First-principles data

Within DFT (r2SCAN), CaPt2SnSi in No. 129 is found to have a plasma frequency ω_p of 4.99 eV, a Fermi velocity v_F (rms) of 6.84 ×10⁵ m/s, a ρ·λ of 13.9 ×10⁻¹⁶ Ω m², a minimum unscreened plasma frequency of 3.10 eV, a largest principal value of ω_p of 5.70 eV and a ρλ product along the best axis of 10.5 ×10⁻¹⁶ Ω m². Within DFT (r2SCAN), Sc3CuSi2 in No. 62 is found to have a nearest-neighbour bond length d(Cu–Si) of 2.37 Å, a nearest-neighbour bond length d(Sc–Cu) of 2.66 Å and a nearest-neighbour bond length d(Sc–Si) of 2.75 Å. Within DFT (r2SCAN), Sc4Rh2CuGa in No. 166 is found to have a C11 of 182 GPa, a C12 of 91.2 GPa, a C13 of 83.7 GPa, a C33 of 184 GPa, a C44 of 38.4 GPa and a C14 of -8.8 GPa. TeO2 in No. 43 was studied in r²SCAN shifted to the HSE06 gap, where its refractive index extrapolated to infinite wavelength equals 2.08, its high-frequency dielectric constant equals 4.33, its RI at 589 nm equals 2.14, its long-wavelength refractive-index anisotropy equals 0.314, its refractive-index anisotropy at 589 nm equals 0.348 and its ν_d equals 25. Measurements on TeO2 (P41212) find a refractive index of 2.27 (at 633 nm). Measurements on TeO2 (alpha, tetragonal paratellurite, P41212) find an electronic permittivity of 5.38 (single crystal, along c, 300 K, FT-IR reflectance). Measurements on TeO2 (tellurite, Pbca) find a size of the birefringence of 0.35 (single crystal, at 671 nm). Within DFT (r2SCAN), Sc4Ru3Au in No. 123 is found to have a density of states at the Fermi energy including spin-orbit interaction of 0.42 per eV per atom. Within r²SCAN shifted to the HSE06 gap, Cs4PtS in No. 123 is found to have a calculated offset of the absorption onset above the band gap of 0.33 eV, a threshold energy for direct absorption of 10 per micrometer of 3.18 eV, a coefficient of direct absorption for 589 nm light of 0.00 per μm and an ideal PCE at 0.5 μm absorber thickness (direct transitions only) of 12.8 %. Within hybrid DFT (HSE06), PrSc(BO3)2 in No. 148 (remark: 4f levels left out) is found to have a calculated energy band gap of 6.4 eV. Rh5SnGe in No. 123 was studied in DFT (r2SCAN), where its plasma frequency ω_p equals 4.44 eV, its Fermi velocity v_F (rms) equals 3.85 ×10⁵ m/s, its ρ·λ equals 10.4 ×10⁻¹⁶ Ω m², its minimum unscreened plasma frequency equals 4.42 eV, its largest principal value of ω_p equals 4.45 eV and its ρλ product along the best axis equals 9.77 ×10⁻¹⁶ Ω m². C20H12Cd3N14S6 in No. 2 was studied in r²SCAN+rVV10, where its electron occupation of the 4d subshell per cadmium atom equals 10, its occupied Cd 4d band centre relative to the VBM equals -6.98 eV, its electron occupation of the 2p subshell per carbon atom equals 2.4, its occupied C 2p band centre relative to the VBM equals -4.88 eV, its electron occupation of the 2p subshell per nitrogen atom equals 3.4 and its occupied N 2p band centre relative to the VBM equals -4.03 eV. Mn3Ni in No. 225 was studied in DFT (r2SCAN), where its minimum Mn–Mn interatomic distance equals 2.58 Å and its nearest-neighbour bond length d(Mn–Ni) equals 2.58 Å. Within DFT (r2SCAN), Y4Fe3B6 in No. 12 is found to have a C11 of 283 GPa, a C12 of 37.7 GPa, a C13 of 39.5 GPa, a C22 of 283 GPa, a C23 of 23.1 GPa and a C33 of 184 GPa. Within DFT (r2SCAN), Zr4CoNiP2 in No. 6 is found to have a Fermi-level density of states of 0.59 per eV per atom. SrCaZn4 in No. 44 was studied in DFT (r2SCAN), where its plasma frequency ω_p equals 4.04 eV, its Fermi velocity v_F (rms) equals 5.28 ×10⁵ m/s, its ρ·λ equals 17.9 ×10⁻¹⁶ Ω m², its minimum unscreened plasma frequency equals 3.66 eV, its largest principal value of ω_p equals 4.41 eV and its ρλ product along the best axis equals 16.9 ×10⁻¹⁶ Ω m². Within DFT (r2SCAN), ScNiCu2 in No. 119 is found to have a nearest-neighbour bond length d(Ni–Cu) of 2.64 Å and a nearest-neighbour bond length d(Sc–Cu) of 2.64 Å. FrNaF2 in No. 129 was studied in DFT (r2SCAN), where its non-SOC r2SCAN band gap equals 5.80 eV. Within DFT (r2SCAN), Ca2Ag4Zn3In in P-4m2 is found to have a magnitude of C_Q(In) of 165 MHz and a highest zero-field quadrupole resonance frequency of the In nuclei of 27.5 MHz. MgZr2Al in No. 123 was studied in DFT (r2SCAN), where its absorption cross section per unit volume of a small sphere in water from 400 to 700 nm equals 17 μm²/μm³ and its absorption cross section per unit volume of a small sphere in water from 700 to 1350 nm equals 6.2 μm²/μm³. Within r²SCAN+rVV10, Ba2SrBi2 in No. 36 is found to have a Bader partial charge averaged over Ba sites of 1.27 e, a Bader partial charge averaged over Sr sites of 1.30 e and a Bader partial charge averaged over Bi sites of -1.92 e. Within DFT (r2SCAN), Rb2Na2OsO6 in No. 12 is found to have an electron DOS effective mass of 2.1 m_0, a conduction band effective density of states N_c at 300 K of 7.8e+19 cm⁻³, a gap to the next-higher conduction band of 0.30 eV, a m_h of 16 m_0, a DOS effective mass m*_DOS (holes) of 13 m_0 and a hole effective density of states (Nv) at 300 K of 1.1e+21 cm⁻³. Within DFT (r2SCAN), Hf2CS MAX phase is found to have a C11 of 338 GPa, a C12 of 91.5 GPa, a C13 of 110 GPa, a C33 of 353 GPa and a C44 of 151 GPa. Cs2VCl5F in I4mm was studied in r²SCAN+U+rVV10 shifted to the HSE06 gap, where its refractive index extrapolated to infinite wavelength equals 1.78, its high-frequency dielectric constant equals 3.19, its RI at 589 nm equals 1.84, its long-wavelength refractive-index anisotropy equals 0.005, its refractive-index anisotropy at 589 nm equals 0.002 and its ν_d equals 16. Within DFT (r2SCAN), Cu3VSe2S2 in No. 35 is found to have an average Bader volume of Cu of 14.0 Å³, an average Bader volume of V of 9.6 Å³, an average Bader volume of Se of 30.0 Å³ and an average Bader volume of S of 26.4 Å³. CdTl2GePo4 in No. 121 was studied in hybrid DFT (HSE06), where its calculated direct band gap equals 0.31 eV and its calculated band gap including spin-orbit coupling equals 0.00 eV. Sr3Pt2Ga3 in No. 63 was studied in DFT (r2SCAN), where its density of states at the Fermi energy including spin-orbit interaction equals 0.54 per eV per atom. ZrMnRhIr in No. 216 was studied in r²SCAN + SOC, where its orbital moment of Mn for a-axis magnetisation equals 0.018 Bohr magnetons, its orbital moment of Rh for a-axis magnetisation equals 0.023 Bohr magnetons and its orbital moment of Ir for a-axis magnetisation equals 0.039 Bohr magnetons. La2GeSi3 in Imm2 was studied in DFT (r2SCAN), where its average Bader volume of La equals 22.8 Å³, its average Bader volume of Ge equals 23.4 Å³ and its average Bader volume of Si equals 21.8 Å³. Within r²SCAN+rVV10, Y8GeAs3Te3 in No. 166 is found to have an atomic volume of 28 Å3/atom. Within r²SCAN+rVV10, Ba4BiAsI2 in No. 10 is found to have an electron effective mass along an axis tilted 9 degrees from [101] of 0.40 m_0, an electron effective mass along b of 0.41 m_0 and an electron effective mass along an axis tilted 10 degrees from [10−1] of 0.48 m_0. Within r²SCAN+U, Ca2CeMoO6 in No. 14 is found to have a hole effective density of states (Nv) at 300 K of 1.4e+20 cm⁻³, an energy offset ΔE to the next same-spin valence band of 0.00 eV and an energy distance to the opposite-spin VBM of 1.93 eV. Within r²SCAN+rVV10, C12H18 in No. 2 is found to have an energy separation between the two highest valence bands of 0.39 eV. Within r²SCAN+U, CrTa2O6 in P-1 is found to have an atomic volume of 12 Å3/atom. Experiment gives CrTa2O6 (P21/c) a volume of 11.64 Å³/atom (diffraction). Ag2CdGeTe4 in No. 82 was studied in r²SCAN+rVV10, where its electron effective mass in the ab plane equals 0.077 m_0 and its electron effective mass along [001] equals 0.070 m_0.